Computed values

Within r²SCAN+U, braunite (Mn7SiO12) is found to have a mean atomic volume of 10.5 Å³/atom. In experiments on it, the volume is 10.19 Å³/atom (diffraction).
Within HSE06 hybrid DFT, tetragonal CdHgMg14O16 (P4/mmm) is found to have a magnetization M of 0.00 μB/atom.
Within HSE06 hybrid DFT, orthorhombic AuYBaSe3 (Cmcm) is found to have a mean atomic volume of 26.9 Å³/atom.
Within r²SCAN+rVV10, SnV2O6 (P-31m) is found to have a mean atomic volume of 10.3 Å³/atom.
Within r2SCAN meta-GGA, half-Heusler BiPtLa (F-43m) is found to have a shear modulus G of 35 GPa and an elastic modulus of 93 GPa.
monoclinic Th2C2Se (C2/c) was studied in r2SCAN meta-GGA, where its mean atomic volume equals 20.1 Å³/atom.
Within r2SCAN meta-GGA, monoclinic Al3ZnCu6 (P21/m) is found to have a magnetization M of 0.00 μB/atom.
Within r2SCAN meta-GGA, monoclinic ScBiO4 (P2/c) is found to have a mass density of 6.97 g cm⁻³, a ΔE vs. competing phases of 25 meV/atom and an energy of cohesion of 5.06 eV per atom.
Within r²SCAN+rVV10, a rhombohedral Sn3Ag3Se8(11-23) slab (R-3m) (remark: perhaps lowered by a distortion) is found to have an E_surf of 0.42 J/m2.
A Sn-on-As antisite (Sn_As) in monoclinic SnBeAsP (Cc) was studied in r²SCAN, against HSE06's band edges, where its position of the defect's donor level below E_CBM equals 1.27 eV, its acceptor CTL w.r.t. VBM equals 0.57 eV and its energy separation between the deepest defect level and the nearest band edge equals 0.57 eV.
Within r2SCAN meta-GGA, tetragonal PtLu2N2 (I4/mmm) is found to have a magnetization M of 0.00 μB/atom.
hexagonal InTi2N (P63/mmc) was studied in r2SCAN meta-GGA, where its mass density equals 6.52 g cm⁻³, its ΔE vs. competing phases equals -39 meV/atom, its energy of cohesion equals 5.35 eV per atom and its N(EF) equals 0.54 per eV per atom. Experiment gives it a density of 6.54 g/cm³ (hexagonal, X-ray density).
Within r²SCAN+U, trigonal FeAs2O6 (P-31m) is found to have a K0 of 163 GPa.
A neutral O vacancy in Rb2NpO4 (I4/mmm) (O-rich) was studied in r²SCAN+U, where its E_f equals 3.56 eV.
a rhombohedral Ti5In2N3(0001) slab (R-3m) was studied in DFT (PBEsol), where its E_surf equals 1.95 J/m2.
Within r2SCAN meta-GGA, rhombohedral TiHfN2 (R-3m) is found to have a mass density of 9.95 g cm⁻³, a ΔE vs. competing phases of 41 meV/atom, an energy of cohesion of 7.05 eV per atom and a N(EF) of 0.39 per eV per atom.